Calculated properties

LiLa2US6 (P21/c)
functional: HSE
calculated band gap: 2.72 eV

SrAuVTe3 (No. 11)
functional: HSE
calculated band gap: 0.00 eV

Pd14PtIn (No. 38)
functional: r²SCAN
calculated band gap: 0.00 eV

Sr2GaN (No. 62)
functional: HSE
calculated band gap: 0.00 eV

PbHgIn2I4 (C2/m)
functional: HSE
calculated band gap: 1.40 eV

Rb3K2CuAs2 (No. 166)
functional: HSE
calculated band gap: 1.49 eV

BaLaCuTeSe2 (No. 62)
functional: HSE
calculated band gap: 1.50 eV

MnCuZn2 (No. 225)
functional: r²SCAN
calculated band gap: 0.00 eV

Au5In2Sb2 (No. 2)
functional: r²SCAN
calculated band gap: 0.00 eV

CuMgInF6 (No. 102)
functional: HSE
calculated band gap: 1.63 eV

Al2GeTe (No. 122)
functional: HSE
calculated band gap: 1.61 eV

SrCa4P8 (No. 12)
functional: HSE
calculated band gap: 1.87 eV

BeCdGe2P4 (I-4)
functional: HSE
calculated band gap: 1.72 eV

TlHCl2 (No. 140)
functional: HSE
calculated band gap: 3.48 eV

Tl5SbO5 (No. 36)
functional: HSE
calculated band gap: 2.06 eV

Li5CoN2Br (P4/mmm)
functional: HSE
calculated band gap: 2.56 eV

CsPbTbCl6 (P312)
functional: HSE
remark: 4f levels left out
calculated band gap: 5.59 eV

rossite CaV2O6·4H2O
functional: r²SCAN
calculated band gap: 3.35 eV

MnIrS3 (No. 148)
functional: HSE
calculated band gap: 0.00 eV

MnAl2AsO8 (Cmmm)
functional: HSE
calculated band gap: 0.11 eV

Ca3Ti2O7 (Pbcn)
functional: r²SCAN
calculated band gap: 2.98 eV
lab value: Ca3Ti2O7 (Cmc21): band gap = 3.94 eV (single crystal, 300 K, optical absorption)

C16H18RuS2 (No. 2)
functional: HSE
calculated band gap: 2.91 eV

NH4VO(PO4)·H2O (No. 4)
functional: HSE
calculated band gap: 3.99 eV

Ca6In2N (Fm-3m)
functional: r²SCAN
calculated band gap: 0.00 eV

Ba2Mg2Sb3 (No. 12)
functional: HSE
calculated band gap: 0.72 eV

Cs2SrCl4 (No. 55)
functional: HSE
calculated band gap: 6.23 eV

ordered Ta0.5Nb0.5O2 (No. 12)
functional: HSE
calculated band gap: 0.84 eV

Sr3CaNi2W2O12 (No. 1)
functional: HSE
calculated band gap: 4.39 eV

C8H8N4O2 (P-1)
functional: HSE
calculated band gap: 3.79 eV

Cs2Cd2O3 (No. 14)
functional: HSE
calculated band gap: 2.12 eV

Ca3MoN3 (No. 63)
functional: HSE
calculated band gap: 0.58 eV

Sr2MnWO6 (No. 12)
functional: HSE
calculated band gap: 3.02 eV